Calculated properties

KNaO in P4/nmm / HSE06 / volume 16 Å³/atom
orthorhombic GaFeRhCo in Pmmm / HSE06 / volume 13 Å³/atom
MoTa2VC3 in R3m / SevenNet-0 (machine-learned potential) / volume 12 Å³/atom
orthorhombic Ga₃InPSb₂As in Pmm2, uniaxially strained by -2% along [001] / SevenNet-l3i5 (machine-learned potential) / volume 27 Å³/atom
HP-Bi2O3 in P31c / r2SCAN+rVV10+SOC / volume 16 Å³/atom; vs measured: Bi2O3 (P-421c): volume = 16.91 Å³/atom (diffraction)
MgCdSnS3 in Cm / PBEsol / volume 20 Å³/atom
tetragonal MgCa₂NSb in P4/mmm / vdW-DF / volume 22 Å³/atom
tetragonal AlFeMn in P4/nmm / PET-OMat-S (machine-learned potential) / volume 12 Å³/atom
rhombohedral TiCaO₃ in R3c / PBEsol / volume 11 Å³/atom; vs measured: TiCaO3 (Pnma): volume = 11.17 Å³/atom (diffraction)
trigonal In₂CuPd in P3̄m1 / HSE06 / volume 20 Å³/atom
monoclinic In₃SiCN₃ in Pm / r2SCAN / volume 14 Å³/atom
Fr2AuScBr2Cl4 in I4/mmm / PET-MAD-S 1.6 (machine-learned potential) / volume 32 Å³/atom